Compound, Symmetry, System, Method, Remark, Result, measured
Mn3MgS4, P-3m1, 1.5 GPa, GGA-PBE, -, unit-cell parameter a 3.583 Å; lattice constant c 11.98 Å; ρ_calc 3.958 g cm⁻³; average nearest-neighbour interatomic distance 2.547 Å; ⟨d⟩ from the Mg site to its 6 NNs 2.583 Å, -
Pb2CGe, Cm, (100) plane strained biaxially by -1%, GGA-PBEsol, -, longest C bond length in the first coordination shell 2.340 Å; εzz (z normal to the (100) plane) 0.848 %, -
Zr3TiO8, C222, -0.75% biaxial strain in the (100) plane, GGA-PBEsol, -, longest Ti bond length in the first coordination shell 2.017 Å; εzz (z normal to the (100) plane) 0.935 %, -
NiAs-type CrSb, P63/mmc, -, WC, -, net spin moment 1.41 μB/atom, -
NiAs-type VP, -, -, GGA-PBE, -, "DOS near EF (about ±0.2 eV) 0.645 states/eV per atom; Drude plasma energy ħω_p averaged over directions 3.107 eV; ωp (basal plane) 2.902 eV; Drude ħω_p (c-axis component) 3.482 eV; bulk resistivity × MFP, directional mean 14.79 10⁻¹⁶ Ω m²; ρλ figure of merit for basal-plane transport 16.04 10⁻¹⁶ Ω m²", -
Nb2Mo3, I4/mmm, -, GGA-PBEsol, -, volume 16.1 Å^3/atom, -
In2O3, Pbcn, -, GGA-PBE, -, unit-cell parameter a 8.087 Å; lattice parameter b 5.593 Å; lattice constant c 5.685 Å; ρ_calc 7.171 g cm⁻³; average nearest-neighbour interatomic distance 2.171 Å; min. In–1NN distance 2.165 Å, "a = 7.929, b = 5.482, c = 5.59 Å (powder, on the paper's own axes); In2O3 (bcc, Ia-3): density 7.18 g/cm³"
SrHfO3, Cmcm, -, HSE06@PBE, -, calculated band gap 5.73 eV, "SrHfO3 (cubic perovskite, Pm-3m): band gap 6.1 eV"
SnAuAg2, Fm-3m, -, GGA-PBEsol, -, volume 18.5 Å^3/atom, -
FeCl3, Pm-3m, at 8 GPa, GGA-PBE, -, volume 23.5 Å^3/atom, FeCl3 (R-3) at ambient pressure: volume 23.04 Å³/atom (diffraction)
Ge2BiGaTe5, R3m, using the Ge2BiSbTe5 cell parameters, r2SCAN+rVV10, -, DOS near EF (about ±0.2 eV) 0.287 states/eV per atom, -
ordered Hf0.5Zr0.5O2, Cmmm, "ε_[001] = +0.8%, uniaxial", GW (G₀W₀@PBE), -, calculated Eg (direct) 5.247 eV, -
Cs2AgBiBr6, P4/mmm, P4/mmm order with 67% unlike pairs, PW91, doubtful: it includes the strain energy of another functional's geometry, E − E(Fm-3m ordering) 30.71 meV atom⁻¹, -
ZrNb5CN5, P4mm, +1.6% uniaxial strain along [001], GGA-PBEsol, -, ⟨ε⊥⟩ -0.523 %, -
Ge3Si3N8, P-6, +1.2% biaxial strain in the (0001) plane, GGA-PBEsol, -, total (electronic + ionic) dielectric constant 9.2, -
PtSi, Pm-3m, -, GGA-PBEsol, -, DOS near EF (about ±0.2 eV) 0.354 states/eV per atom; average Fermi velocity 9.163 10⁵ m/s, -
Sn3Ge4Se4Te3, R3m, "+2.4% biaxial strain in the (0001) plane, other dimensions held", SevenNet-0 (machine-learned potential), -, energy relative to the unstrained structure 9.306 meV atom⁻¹; mean in-plane stress σ∥ (positive = tensile) 2.100 GPa, -
ordered SnSe1.25S0.75, Cm, "ε_[100] = +0.5%, uniaxial", PBE+D3(BJ), -, calculated band gap 0.40 eV, -
ZnNa2Te2, P21/c, -, HSE06@PBE, -, calculated Eg (direct) 2.432 eV, -
RhCuP, P-62m, -, GGA-PBE, -, DOS near EF (about ±0.2 eV) 0.681 states/eV per atom, -
ordered Hf0.75Zr0.25O2, Pmm2, using the Hf3TiO8 cell parameters, GGA-PBE, -, direction-averaged hole mass mh (harmonic mean) 1.221 m_0, -
Ni4Co3Ge4, P3m1, (11-20) plane strained biaxially by +1%, GGA-PBEsol, -, volume 12.0 Å^3/atom, -
Ga2O3, R3m, using the Al2O3 cell parameters, GGA-PBE, -, average nearest-neighbour interatomic distance 1.883 Å; average first-shell bond length around the Ga site 1.923 Å, -
Co5Pd, Cm, spins ferromagnetic, DFT-LDA, -, DOS near EF (about ±0.2 eV) 0.895 states/eV per atom; electron spin polarization in an energy window around EF -65.01 %; highest spin moment of any atom 1.651 Bohr magnetons, -